Computed values

We ran PET-OMat-S (machine-learned potential) on NbMoAl10 [R-3] and found that its enthalpy of formation is -0.2 eV/atom.
In experiments on Ge2Sb2Te5 (layered tetradymite-like, P-3m1), the formation enthalpy is -96.16 kJ/mol (298 K, silver-saturated, extrapolated from 455-505 K, EMF of galvanic cells). We ran DFT (PBE) on Ge2Sb2Te5 [Cm] and found that its enthalpy of formation is -0.1 eV/atom.
When Na$_2$HCl [R-3m] is calculated with DFT (LDA), the effective mass of electrons is 0.50 m_e.
We ran PET-MAD-S 1.6 (machine-learned potential) on MoAl$_2$ [I4/mmm] and found that its enthalpy of formation is -0.2 eV/atom.
We ran DFT (PBEsol) on WReS$_6$ [P4/m] and found that its atomic volume is 20 Å^3/atom.
When Ru$_2$GaP [P2$_1$] (-2% uniaxial strain parallel to [001]) is calculated with DFT (PBEsol), the energy relative to the unstrained structure is 3.133 meV/atom and the uniaxial stress σ (positive in tension) is -3.595 GPa.
When Sn3SSe2 [P-3m1] is calculated with hybrid DFT (HSE06), the calculated E$_g$^dir is 0.346 eV.
When 4H-germanium (-4.5% (0001) biaxial strain, out-of-plane dimension fixed) is calculated with DFT (PBE), the lowest Γ-point phonon frequency excluding acoustic modes (imaginary reported as negative) is 45.41 cm⁻¹.
We ran DFT (PBE) on PdPb$_2$ [I4/mcm] (under an applied pressure of 1.5 GPa) and found that its near-Fermi-level density of states (DOS, window half-width ≈ 0.2 eV) is 0.480 states/eV per atom.
When InTe (tetragonal TlSe-type, I4/mcm) is measured, the band gap is 0.4 eV (77 K, scanning tunnelling spectroscopy). When indium monotelluride [R3m] is calculated with HSE06@PBE, the calculated E$_g$^dir is 0.717 eV.
When Sc$_2$AlN$_3$ [P-3m1] (+1% uniaxial strain parallel to [11-20]) is calculated with DFT (PBEsol), the atomic volume is 10 Å^3/atom.
As measured, Mg0.5Zn0.5O (alloy, P63mc) has a band gap of 4.5 eV (film). We ran DFT (PBEsol) on ordered Mg$_{0.5}$Zn$_{0.5}$O [P3m1] (under biaxial strain of -1.5% in the (0001) plane) and found that its calculated E$_g$^dir is 1.698 eV.